First-principles data

## C2N2O6S2 (C2/c, monoclinic), P = 3 GPa
r²SCAN+D3(BJ) results
average volume per atom: 11.2 A^3/atom

## AlAgPtCu (F-43m, cubic)
PBEsol results
average volume per atom: 14.4 A^3/atom

## InZr4Hf (Cmmm, orthorhombic)
HSE12s+SOC results
average volume per atom: 22.8 A^3/atom

## SnCdAg2Se3Te (Cm, monoclinic)
r2SCAN results
average volume per atom: 29.4 A^3/atom

## AuPF6 (C2/c, monoclinic)
r2SCAN results
remark: doubtful: it relaxed to a cell whose proportions differ from the given one's by over 8%
average volume per atom: 13.6 A^3/atom

## ordered Cd0.5Hg0.25Zn0.25S (Pm, monoclinic), Pm ordering, 62% unlike pairs
Stillinger-Weber (force field) results
average volume per atom: 23.6 A^3/atom

## Cd6Mg2Sr (Immm, orthorhombic)
PBEsol results
average volume per atom: 23.3 A^3/atom

## UIr2 (Fd-3m)
PET-OMat-S (machine-learned potential) results
average volume per atom: 17.7 A^3/atom
experiment: volume = 17.64 Å³/atom (diffraction)

## Sn3Pd2 (P63/mmc, hexagonal)
r2SCAN results
average volume per atom: 21.5 A^3/atom

## SnAgAu2 (R3m, rhombohedral)
PBEsol results
average volume per atom: 20.6 A^3/atom

## VInCaF6 (P312, trigonal)
HSE06 results
average volume per atom: 18.3 A^3/atom

## HgNa2SiS3Se (Cm, monoclinic)
BEEF-vdW results
average volume per atom: 24.7 A^3/atom

## Ba2Zn2PBiO (Cm, monoclinic)
PBEsol results
average volume per atom: 23.8 A^3/atom

## Ru2CdP (Cmcm, orthorhombic)
r2SCAN results
average volume per atom: 15.3 A^3/atom

## GaRuMnNb (F-43m, cubic), biaxially strained by -3% in the (001) plane
PBEsol results
average volume per atom: 13.4 A^3/atom

## ScAuGa (P-6m2)
r2SCAN results
average volume per atom: 18.4 A^3/atom

## VOBr2 (Immm, orthorhombic), FM
r²SCAN+D3(BJ) results
average volume per atom: 20.8 A^3/atom

## C2H8CdI2N4Se2 (P21/c, monoclinic)
HSE06+D3 results
average volume per atom: 16.8 A^3/atom

## In7P5Sb2 (R3m)
r2SCAN results
average volume per atom: 28.3 A^3/atom

## PdSi2 (I4/mmm, tetragonal)
LDA results
average volume per atom: 14.4 A^3/atom

## Ag6SO6 (R-3)
PBEsol results
average volume per atom: 12.9 A^3/atom

## Al2Ga2B3P7 (R3m, rhombohedral)
MACE-MPA-0 (machine-learned potential) results
average volume per atom: 16.6 A^3/atom

## α-P3N5 (C2/c, monoclinic)
PET-MAD-S 1.6 (machine-learned potential) results
average volume per atom: 12.3 A^3/atom
experiment: P3N5 (Imm2): volume = 9.25 Å³/atom (diffraction)

## PbSn4Se5 (I4/m, tetragonal), -1.2% strain applied along the [100] axis
PET-MAD-S 1.6 (machine-learned potential) results
average volume per atom: 27.7 A^3/atom